Simulation summary

Hf3CrC2N2 [P4mm], +1% biaxial strain in the (001) plane
functional: PET-OMat-S (machine-learned potential)
cell volume per atom: 11.8 Å³ per atom

wurtzite SiC, wurtzite starting geometry
functional: DFT-LDA
energy difference ΔE with respect to the Imm2 phase: -659.0 meV/atom

B1 AgCl
functional: r2SCAN meta-GGA
electron effective mass: 0.29 mₑ
observed: electron mass = 0.43 m_e

MgSiN₂ [R3m, No. 160], under biaxial strain of +3% in the (0001) plane, other dimensions fixed
functional: DFT (PBE)
strain energy per atom: 22.51 meV/atom
direction-averaged in-plane stress σip (positive for tension): 10.30 GPa

ScAlBi₂ [R3m, No. 160]
functional: DFT (PBE)
crystallographic density Dx: 5.683 g/cm³
average nearest-neighbor distance: 2.814 Å
cell parameter a: 4.590 Å
c-axis length: 23.53 Å
mean Bi-site bond distance (CN = 4): 2.857 Å

CdAl [Fd-3m, No. 227]
functional: DFT (PBEsol)
remark: doubtful
electronic density of states near the Fermi level (within about 0.2 eV): 0.359 states/eV per atom

Cs2ZnBr4 [Pnma]
functional: DFT (PBE)
electron effective mass: 0.39 mₑ

HfSn₂SiO₈ [C2/m, No. 12]
functional: r2SCAN meta-GGA
crystallographic density Dx: 7.197 g/cm³
average nearest-neighbor distance: 1.902 Å
cell parameter a: 9.122 Å
b: 6.186 Å
c-axis length: 4.678 Å
conventional-cell β: 90.51 °

SnPtS₂Se₂, nanosheet, both in-plane lattice constants changed by +0.8%
functional: DFT (PBE)
E_vac − E_VBM: 5.58 eV

Hf₂PtCu [P4/mmm, No. 123]
functional: DFT-LDA
remark: doubtful: it includes the strain energy of another functional's geometry
ΔHf: -0.54 eV atom⁻¹

Ca₂LaCP [P4mm, No. 99], +1.5% (001) biaxial strain
functional: DFT (PBEsol)
cell volume per atom: 24.8 Å³ per atom

Hf₃Pt₂Si₃ [Cmcm, No. 63]
functional: r2SCAN meta-GGA
electronic density of states near the Fermi level (within about 0.4 eV): 0.373 states/eV per atom

LiNbO₃ [Amm2, No. 38]
functional: MACE-MPA-0 (machine-learned potential)
ΔHf: -2.55 eV atom⁻¹
observed: LiNbO3 (R3c): formation enthalpy = -1338 kJ/mol

2H-WTe₂, uniaxially strained by +0.75% along [1-100]
functional: rVV10
cell volume per atom: 26.7 Å³ per atom

Co₂Pt₃Ni [C2/m, No. 12], under biaxial strain of -1.5% in the (001) plane, other dimensions fixed
functional: DFT (PBEsol)
average nearest-neighbor distance: 2.559 Å
shortest Co–neighbor distance in the first coordination shell: 2.540 Å
maximum first-shell bond length around cobalt: 2.699 Å

Li₄NH [I4₁/a, No. 88], +2% (100) biaxial strain
functional: DFT (PBE)
directionally averaged hole effective mass (harmonic mean): 2.364 mₑ

β-GaS
functional: PBEsol+D3(BJ)
calculated electronic band gap: 1.44 eV
observed: band gap = 2.53 eV

BaInP [I4₁md, No. 109], external pressure of 4.5 GPa
functional: DFT-LDA
calculated electronic band gap: 0.00 eV

ZnIn₂S₄, nanosheet
functional: HSE06+D3(BJ)
remark: doubtful
EA: 4.08 eV

Si₉C [Cm, No. 8]
functional: DFT (PBE)
electronic density of states near the Fermi level (within about 0.2 eV): 0.035 states/eV per atom

LaScO3 [P-3m1]
functional: DFT (PBE)
calculated minimum direct energy gap: 3.018 eV
observed: LaScO3 (Pnma): band gap = 6.0 eV (onset of optical conductivity)

alpha-Ga₂O₃, uniaxially strained by +2.4% along [0001]
functional: MACE-MPA-0 (machine-learned potential)
strain energy per atom: 4.415 meV/atom
longitudinal stress in uniaxial tension (+) or compression (−): 5.960 GPa

Ba2SrTi3O9 [Cm], +1% biaxial strain in the (001) plane
functional: PBE+U
remark: doubtful
strain energy per atom: 2.915 meV/atom
direction-averaged in-plane stress σip (positive for tension): 3.389 GPa

Sc2GeSi [Amm2], +1% biaxial strain in the (001) plane
functional: DFT (PBE)
electronic density of states near the Fermi level (within about 0.2 eV): 0.514 states/eV per atom
mean magnitude of the group velocity on the Fermi surface: 4.362 10⁵ m/s
strain energy per atom: 2.773 meV/atom
direction-averaged in-plane stress σip (positive for tension): 2.306 GPa

RuCo2NiSi8 [P4/mmm]
functional: SevenNet-l3i5 (machine-learned potential)
lowest Γ-point phonon frequency excluding acoustic modes (imaginary reported as negative): 94.38 cm^-1

BiNi [P6₃/mmc, No. 194], lattice fixed to that of BiPd
functional: DFT (PBE)
electronic density of states near the Fermi level (within about 0.2 eV): 0.763 states/eV per atom
largest atomic spin magnetic moment: 0.000 μ_B

C14 HfFe2 [P63/mmc], at 15 GPa
functional: RPBE
electronic density of states near the Fermi level (within about 0.4 eV): 0.843 states/eV per atom
spin polarisation near the Fermi level: -6.51 %
largest atomic spin magnetic moment: 1.686 μ_B

CsPbSnCl5 [Fmmm]
functional: MACE-MPA-0 (machine-learned potential)
lowest Γ-point phonon frequency excluding acoustic modes (imaginary reported as negative): -60.20 cm^-1

zinc blende HgTe, lattice fixed to that of CdTe
functional: DFT (PBE)
remark: doubtful
GH: 12.53 GPa
VRH Young's modulus: 33.79 GPa
second-order elastic constant C11: 46.35 GPa
second-order elastic constant C12: 32.61 GPa
second-order elastic constant C44: 18.72 GPa
Voigt-Reuss-Hill Poisson ratio ν_VRH: 0.349
observed: unstrained HgTe (F-43m): shear modulus = 14.7 GPa, Young's modulus = 39.4 GPa (290 K, Hill average from single-crystal stiffnesses), C11 = 59.7 GPa, C44 = 21.1 GPa (single crystal), Poisson's ratio = 0.344 (isotropic average of measured elastic constants); unstrained HgTe (zincblende, F-43m): C12 = 38.1 GPa (290 K)

GeC [P63/mmc]
functional: HSE06@PBE
calculated minimum direct energy gap: 1.080 eV

HfZrTi₂N₄ [Cccm, No. 66]
functional: LAK
remark: doubtful: it includes the strain energy of another functional's geometry
E − E(I-4m2 ordering): -7.413 meV/atom

cubic VFeSb
functional: WC
second-order elastic constant C11: 301.2 GPa
second-order elastic constant C12: 105.9 GPa